First-principles data

| formula | symmetry | functional | volume [Å³ per atom] | lab value |
|---|---|---|---|---|
| monoclinic O$_4$VW | Pc, no. 7 | r2SCAN+U | 12.3 | - |
| Li6Cu16Si7 | Fm-3m | r2SCAN | 13.0 | - |
| trigonal potassium hexafluoroplumbate | P$\bar{3}$m1, no. 164 | r2SCAN0 | 15.7 | - |
| rhombohedral Br$_2$Ga$_2$MgSe$_2$ | R$\bar{3}$m, no. 166 | r2SCAN+rVV10 | 25.5 | - |
| trigonal BiCuSn$_3$Te$_5$ | P3m1, no. 156 | r2SCANh | 31.2 | - |
| monoclinic zirconium nitride fluoride | P2$_1$/c, no. 14 | r2SCAN | 12.7 | - |
| Rh2O3(II)-type indium(III) oxide | - | r2SCANh | 12.2 | In2O3 (R-3c): volume 12.61 Å³/atom (diffraction) |
| hexagonal B$_6$MgNb$_2$ | P6/mmm, no. 191 | r2SCAN | 9.2 | - |
| cubic IrLiSbSc | F$\bar{4}$3m, no. 216 | r2SCAN | 16.5 | - |
| tetragonal Bi$_4$PbSb$_4$Se | I4, no. 79 | r2SCAN+rVV10 | 32.0 | - |
| InSi4P | C2 | r2SCAN | 23.4 | - |
| trigonal LiMnSe$_2$ | P$\bar{3}$m1, no. 164 | r2SCAN | 19.0 | - |